First-principles data

| compound | space group | case | theory | remark | result | measured |
|---|---|---|---|---|---|---|
| RP-type layered perovskite Ca2ZrO4 | - | Pbca film, +2% equibiaxial strain in the (001) film plane, a ≤ b in the ideal Ruddlesden-Popper cell setting | DFT (LDA) | not checked against measurements | cell length a 4.086 Å; lattice constant b 4.086 Å; lattice constant c 11.411 Å; V per formula unit 95.24 Å³; mean octahedron–anion–octahedron bond angle 147.8 deg | - |
| Gd-substituted GaN in the zinc blende structure, with a Gd cation site fraction of 25% | - | cell and ions relaxed to zero stress, single Ga36Gd12N48 SQS cell | r²SCAN+rVV10 | not checked against measurements | a-axis lattice parameter 4.690 Å | - |
| YNiSi3 | Cmmm | axes a < c < b | DFT-r2SCAN | - | a-axis length 3.924 Å; lattice constant b 20.934 Å; lattice constant c 3.957 Å | a = 3.93, b = 21.021, c = 3.96 Å (single crystal, single-crystal X-ray diffraction, on the paper's own axes) |
| molybdenum (Mo) | Im-3m | with an isotropic external pressure maintained at 8 GPa | RPBE | - | a-axis length 3.144 Å | Mo (Im-3m) at ambient pressure: a = 3.146 Å (X-ray powder camera) |
| ZrSi2 | Cmcm | - | DFT-r2SCAN | - | a-axis length 3.688 Å; lattice constant b 14.8653 Å; lattice constant c 3.6664 Å | a = 3.697, b = 14.74, c = 3.666 Å (powder, Debye-Scherrer X-ray diffraction, on the paper's own axes) |
| polar orthorhombic (Pca21) ZrO2 with La on 3.12% of the cation sites, Ga on 3.12% of the cation sites and compensating vacancies on 1.56% of the O sites | - | stress-free, one quasi-random Zr30LaGaO63 cell | r²SCAN+rVV10 | not checked against measurements | a-axis lattice parameter 5.273 Å; b 5.052 Å; c 5.103 Å | - |
| wurtzite GaN containing 16.7 at.% yttrium relative to total cations | - | cell and ions relaxed to zero stress, single Ga40Y8N48 SQS cell | DFT-HSE06 | not checked against measurements | a-axis lattice parameter 3.292 Å; c 5.249 Å | - |
| TiO2 in the rutile structure with Ge occupying 1 of the Ti sites in 8 formula units | - | C2/m film in (001) orientation, epitaxial strain η = -2%, ideal rutile axes labeled so that a ≤ b | DFT (LDA) | not checked against measurements | cell length a 4.442 Å; lattice constant b 4.442 Å; lattice constant c 2.958 Å; V per formula unit 29.18 Å³; max. cell-angle deviation from 90° 0.1 deg | - |
| polar orthorhombic (Pca21) ZrO2 with Lu on 12.5% of the cation sites and Ta on 12.5% of the cation sites | - | stress-free, one quasi-random Zr24Lu4Ta4O64 cell | DFT-r2SCAN | not checked against measurements | a-axis lattice parameter 5.284 Å; b 5.069 Å; c 5.099 Å | - |
| Mg-substituted rutile TiO2 (8-f.u. supercell, 1 Mg_Ti, 1 oxygen vacancy) | - | (110) film commensurately strained to a RuO2 substrate, minimum-energy configuration among those examined, P1, ideal rutile axes ordered a ≤ b | DFT (LDA) | not checked against measurements; for one orientation of the dopants | cell length a 4.469 Å; lattice constant b 4.473 Å; lattice constant c 3.078 Å; V per formula unit 30.73 Å³; max. cell-angle deviation from 90° 2.5 deg | - |
| polar o-ZrO2 with 12.5% of the cations replaced by Er and 3.12% of the O sites left vacant as compensation | - | cell and ions relaxed to zero stress, single Zr28Er4O62 SQS cell | r²SCAN+rVV10 | not checked against measurements; a more distorted form of the stress-free polar phase is lower | a-axis lattice parameter 5.281 Å; b 5.097 Å; c 5.148 Å | - |
| cation-codoped polar orthorhombic ZrO2 containing Gd (3.12% of cation sites) and Nb (3.12% of cation sites) | - | cell and ions relaxed to zero stress, single Zr30GdNbO64 SQS cell | DFT-HSE06 | not checked against measurements | a-axis lattice parameter 5.277 Å; b 5.064 Å; c 5.091 Å | - |